Calculated properties

| formula | space group | case | functional | remark | result | experiment |
|---|---|---|---|---|---|---|
| CaPbAl4Se8 | P422 | - | revPBE | - | conduction-band effective mass 0.39 m₀ | - |
| cubic perovskite cesium lead tribromide | - | - | DFT (PBE) | - | m<sub>h</sub>* (harmonic average over directions) 0.182 m₀ | CsPbBr3 (Pnma): hole mass = 0.24 m_e (single crystal, angle-resolved photoelectron spectroscopy) |
| cubic K<sub>2</sub>O<sub>3</sub>Sn<sub>2</sub> | - | (111)-plane biaxial strain: +1.6%, cell clamped out of plane | PET-MAD-S 1.6 (machine-learned potential) | - | strain-induced change in total energy 2.109 meV atom⁻¹; avg. in-plane stress (+ = tension) 0.956 GPa | - |
| AgAs<sub>2</sub> | I4/mcm | - | r2SCAN meta-GGA | doubtful: it includes the strain energy of another functional's geometry | ΔE relative to Pnnm 172.6 meV atom⁻¹ | - |
| HfSnSSe3 | P3m1 | - | DFT-LDA | doubtful: the gap is so narrow that the bands may be inverted | conduction-band effective mass 0.38 m₀ | - |
| F<sub>4</sub>KMnNa | I4mm | - | PBE0 | - | magnetic moment 0.00 Bohr magnetons per atom | - |
| half-Heusler PtSbSc | - | - | HSE06 hybrid DFT | - | calculated minimum direct band gap 1.655 eV | - |
| BiPd | P6<sub>3</sub>/mmc | - | DFT (PBE) | - | ΔH<sub>f</sub> -0.31 eV atom⁻¹ | - |
| ordered Sn<sub>0.5</sub>Ge<sub>0.25</sub>Si<sub>0.25</sub> | R3m | under uniaxial strain of +1.2% in the [11-20] direction | DFT (PBE) | - | unit cell dimension a 4.307 Å; cell length c 21.58 Å; mass density 4.817 g/cm^3; mean nearest-neighbor separation 2.614 Å; shortest Ge–neighbor distance in the first coordination shell 2.578 Å; longest center-to-vertex distance in the Ge coordination polyhedron 2.685 Å | - |
| S<sub>2</sub>Se<sub>3</sub>TeZn<sub>6</sub> | Cm | - | PET-OMat-S (machine-learned potential) | - | bulk modulus 56 GPa | - |
| Ge<sub>2</sub>NbSi<sub>2</sub>Ti | C2 | - | DFT (PBEsol) | - | V/N 14.9 Å^3/atom | - |
| ordered SnS<sub>1.25</sub>Se<sub>0.75</sub> | Cm | - | DFT (PBE) | - | conduction-band effective mass 0.40 m₀ | - |